CdZnGeO4 (Pmma) by MACE-MPA-0+D3(BJ) (machine-learned potential) (remark: without LO-TO splitting) => highest zone-center phonon frequency 720 cm-1
CoZnSn8 (C222) by PET-OMat-S (machine-learned potential) => lowest optical phonon at the zone centre (negative if imaginary) 38.16 cm⁻¹
In3Ga3P2As4 (Cm) by HSE06 => calculated smallest direct gap 0.784 eV
CuZr (Pm-3m), -3% (111) biaxial strain by LDA (VWN) => density of states within about 0.2 eV of the Fermi level 1.367 states/eV per atom, mean Fermi velocity 3.001 10⁵ m/s, largest spin moment on one atom 0.000 μB
Au5Ag (P2/m), +2.4% (001) biaxial strain by PBE => density of states within about 0.2 eV of the Fermi level 0.259 states/eV per atom, mean in-plane stress, positive in tension 2.687 GPa
WMoP2As2 (Cm), -1% (100) biaxial strain by r2SCAN => calculated band gap 0.00 eV
AuScSe2 (P3m1), +2.4% (11-20) biaxial strain by PBE (remark: doubtful: it relaxed to a cell whose proportions differ from the given one's by over 8%; without LO-TO splitting) => highest zone-center phonon frequency 297 cm-1
ZnO, -1.5% (0001) biaxial strain by PET-MAD-S 1.6 (machine-learned potential) => lowest optical phonon at the zone centre (negative if imaginary) 87.40 cm⁻¹
ScPbPBr2 (P-6m2) by HSEsol => calculated smallest direct gap 1.659 eV
B5P3As2 (R3m), +3% biaxial strain in the (0001) plane by r2SCAN => hole mass (harmonic mean over directions) 0.253 m_e, energy relative to the unstrained cell 26.95 meV/atom, mean in-plane stress, positive in tension 11.14 GPa
MgS (P63mc) by r2SCAN => static dielectric constant 6.3; vs lab value: MgS (rock salt, Fm-3m): static permittivity = 11
PdCu5 (C2/m), +0.8% (010) biaxial strain by MEAM (force field) => volume 12.2 Å³/atom
In2Al2S3Se (Pm), +1.5% (010) biaxial strain by PBEsol => lattice constant a 4.606 Å, lattice constant b 3.777 Å, lattice constant c 10.44 Å, density 4.193 g/cm³, mean distance to the nearest neighbour 2.453 Å, shortest distance from Se to its first shell of neighbours 2.652 Å
CoIn2TiO6 (P-6m2) by LDA => volume 11.1 Å³/atom
SrCaTi2O6 (P4/mmm) by optB86b-vdW => mean electron effective mass 0.56 m_e
Sn3SSeTe (I4mm), +2% (100) biaxial strain by PBEsol => calculated band gap 0.00 eV
GeSc2Te4 (R3m) by rev-vdW-DF2 => volume 28.9 Å³/atom
WMoS4 (P-6m2), +2% (0001) biaxial strain by TPSS => calculated smallest direct gap 1.321 eV; vs lab value: unstrained WMoS4 (alloy, P63/mmc): smallest direct gap = 1.85 eV (photoluminescence)
HfNbSiGeO8 (Cm) by PBE => calculated band gap 0.00 eV
WMoS2Se2 (P-6m2) by GFN1-xTB (tight binding) (remark: doubtful: it relaxed to a cell whose proportions differ from the given one's by over 8%) => bulk modulus 56 GPa
Hf2SnSiO8 (I-4m2) by PBEsol => mean electron effective mass 0.54 m_e
β-MoSi2, (0001) in-plane biaxial strain of +3%, no out-of-plane cell relaxation by PBEsol (remark: doubtful: the gap is so narrow that the bands may be crossed or inverted) => calculated smallest direct gap 0.357 eV
B1 PbSe, +1% (111) biaxial strain by PBEsol => volume 28.7 Å³/atom; vs lab value: unstrained PbSe (Fm-3m): volume = 28.45 Å³/atom (120 K, diffraction)
CdI2, two-dimensional (2D) nanosheet by PBE => electron affinity 3.94 eV